{"formula": "Ag2TaNbO6", "sg": "P4/m", "xc": "MACE-MPA-0 (machine-learned potential)", "second-order elastic constant C44 [GPa]": 56.11}
{"formula": "CsGeI2Br", "sg": "Pmmm", "case": "biaxial ε_∥ = -1%, (001) plane", "xc": "PBEsol", "m_e* [m0]": 0.19}
{"formula": "PbSnO2Te", "sg": "I4mm", "xc": "WC", "electronic DOS in a window of about ±0.2 eV centered on the Fermi energy [states/eV per atom]": 0.305}
{"formula": "TaNbNi6", "sg": "Pmm2", "xc": "PBE", "distance from tantalum to the furthest atom in its first coordination sphere [Å]": 2.639}
{"formula": "MnP-type PdSi", "sg": "Pnma", "case": "+3% biaxial strain in the (010) plane", "xc": "PBEsol", "electronic DOS in a window of about ±0.2 eV centered on the Fermi energy [states/eV per atom]": 0.292, "energy relative to the unstrained structure [meV/atom]": 7.812, "average of the two in-plane principal stresses (tension taken as positive) [GPa]": 2.864}
{"formula": "Ge3Si3N8", "sg": "R3", "xc": "PBEsol", "lowest optical phonon frequency at Γ (imaginary shown as negative) [cm-1]": 171.5}
{"formula": "CsCl-type CoSi", "sg": "Pm-3m", "xc": "r²SCAN", "electronic DOS in a window of about ±0.2 eV centered on the Fermi energy [states/eV per atom]": 0.334, "average Fermi velocity [10⁵ m/s]": 3.455, "electron spin polarization in an energy window around E_F [%]": -45.16, "largest atomic spin magnetic moment [Bohr magnetons]": 0.953}
{"formula": "InBPAs", "sg": "P3m1", "xc": "LDA", "lowest optical phonon frequency at Γ (imaginary shown as negative) [cm-1]": 64.67}
{"formula": "rhombohedral BaTiO3", "experiment": "volume = 12.84 Å³/atom (diffraction)", "xc": "CHGNet 0.3.0 (machine-learned potential)", "cell volume per atom [Å³/atom]": 13.6}
{"formula": "rock-salt InN", "sg": "Fm-3m", "case": "uniaxial [001] strain of +0.8%", "experiment": "InN (F-43m): highest zone-centre phonon = 457 cm⁻¹ (film, Raman scattering)", "xc": "MACE-MPA-0 (machine-learned potential)", "remark": "without LO-TO splitting", "highest optical phonon frequency at Γ [cm-1]": 222}
{"formula": "Rh", "sg": "Fm-3m", "experiment": "shear modulus = 149.19 GPa (298 K, average of experimental values), Young's modulus = 373 GPa (fcc), C11 = 413 GPa (fcc, 300 K), C12 = 193.5 GPa (single crystal, 300 K)", "xc": "PW91", "electronic DOS in a window of about ±0.2 eV centered on the Fermi energy [states/eV per atom]": 1.393, "average Fermi velocity [10⁵ m/s]": 5.804, "isotropic shear modulus μ (Hill approximation) [GPa]": 146.6, "Young's modulus (Voigt–Reuss–Hill average) [GPa]": 368.4, "second-order elastic constant C11 [GPa]": 400.5, "second-order elastic constant C12 [GPa]": 178.8}
{"formula": "Ta2CO", "sg": "P-6m2", "xc": "SevenNet-0 (machine-learned potential)", "cell volume per atom [Å³/atom]": 11.3}
{"formula": "Al5GaN6", "sg": "P31m", "xc": "HSE06@PBE", "calculated bandgap [eV]": 5.13}
{"formula": "Li4Ti2SiGeO10", "sg": "P-4m2", "xc": "SevenNet-l3i5 (machine-learned potential)", "cell volume per atom [Å³/atom]": 10.8}
{"formula": "CdSnN2", "sg": "R3m", "xc": "PET-OMAD-S (machine-learned potential)", "remark": "without LO-TO splitting", "highest optical phonon frequency at Γ [cm-1]": 648}
{"formula": "Ba2ZrTiO6", "sg": "P4mm", "xc": "r2SCAN+rVV10", "remark": "doubtful: it includes the strain energy of another functional's geometry", "E_form [eV/atom]": -3.59}